Simulation summary

Compound; Space group; Case; Theory; Remark; Result; expt.
Sc2CuGa2; P4/mbm, No. 127; neutral scandium-on-gallium antisite (Sc_Ga), 30-atom cell, μi = μi(pure element); r²SCAN+SOC; doubtful: it includes the strain energy of another functional's geometry; formation energy 1.82 eV; -
CaFeNiSi2 (100) surface; I-4m2, No. 119; film thickness 7.7 Å; HSE; doubtful: it includes the strain energy of another functional's geometry; γ_surf 0.94 J/m^2; -
Ta2RuCo2Ni3; Amm2, No. 38; -; GGA-PBEsol; -; magnetization M 0.11 μB per atom; -
Ag2Cu3Al8; Cmmm, No. 65; -; r²SCAN+D3(BJ)-ATM; -; average DOS within approximately ±0.4 eV of the Fermi level 0.238 states/eV per atom; -
Sc2GeSe; R-3m, No. 166; neutral germanium vacancy defect (Vac_Ge), 28-atom cell, μi = μi(pure element); GGA-PBEsol; -; formation energy 1.91 eV; -
Ti4Co7Ge6; Im-3m; neutral H interstitial, 34-atom cell; r²SCAN; -; greatest distance moved by any host atom 0.057 Å; -
tetragonal tungsten trioxide; P4/ncc, No. 130; -; MACE-MPA-0 (machine-learned potential); -; average volume per atom 14.4 A^3/atom; volume 13.74 Å³/atom (diffraction)
BaSrPdGa (11-20) surface; R3m, No. 160; film thickness 4.4 Å; HSE; -; calculated Eg 0.00 eV; -
Ti2In5; -; (100) film, about 10 Å thick, with Cd for the outermost In; optB86b-vdW; -; magnetization M 0.20 μB per atom; -
MoPd12Sn3; P4/mmm, No. 123; neutral tin vacancy defect (Vac_Sn) (site 2 of 2), supercell of 32 atoms; r²SCAN; doubtful; total spin moment per cell 1.703 μ_B; -
K3InCl6; R-3; neutral K vacancy (site 2 of 2), 30-atom cell; r²SCAN; -; "average outward relaxation of the first-neighbor shell around the defect 0.024 Å; greatest distance moved by any host atom 0.160 Å"; -
W2VReS8; No. 44; neutral rhenium antisite on the sulfur site (site 4 of 4), supercell size: 24 atoms; r²SCAN+rVV10; -; "average outward relaxation of the first-neighbor shell around the defect -0.018 Å; greatest distance moved by any host atom 0.093 Å"; -
WTi2VC4; -; (11-20) thin film, ~8 Å thick; HSE; -; electron work function 4.10 eV; -
BaIn2Ir4Sn4; I-42m; -; HSE; -; calculated Eg 0.42 eV; -
Sc3As2S; P-3m1; (10-10) surface, 16.3 Å film; GGA-PBEsol; -; electron work function 3.80 eV; -
MnPd12Sb3; P4/mmm, No. 123; -; PBEsol+DMFT; -; "largest long-lived d-shell local moment in the paramagnetic state 4.160 μ_B; largest instantaneous d-electron local moment 4.230 μ_B"; -
La2Pt3InSi4; P-4m2, No. 115; -; r²SCAN+D3(BJ); -; average DOS within approximately ±0.4 eV of the Fermi level 0.298 states/eV per atom; -
RbAgH2Br4; I222; -; HISS; doubtful; hole effective mass mh* harmonically averaged over directions 1.625 m0; -
Ca4GeTe3Se2; P1, No. 1; -; HSE; -; formation energy referenced to the I4 phases of Ca4GeSe5 and Ca4GeTe5 21.19 meV/atom; -
KCuS (001) surface; Pnma, No. 62; film thickness 9.3 Å; r²SCAN+D3(BJ)-ATM; -; γ_surf 0.47 J/m^2; -
Ca2Cu3Ga (10-10) surface; P63/mmc, No. 194; film thickness 9.2 Å; HSE; -; average DOS within approximately ±0.2 eV of the Fermi level 0.394 states/eV per atom; -
LaYO2Te (100) surface; I4mm, No. 107; film thickness 8.0 Å; GGA-PBEsol; -; electron affinity (EA) 1.45 eV; -
manganese dioxide (MnO2); Fd-3m, No. 227; neutral manganese vacancy defect (Vac_Mn), 24-atom cell, O-rich growth conditions; GGA-PBEsol; not the ground state; formation energy 1.74 eV; -
RuPtP; F-43m, No. 216; -; r²SCAN; -; average volume per atom 14.4 A^3/atom; -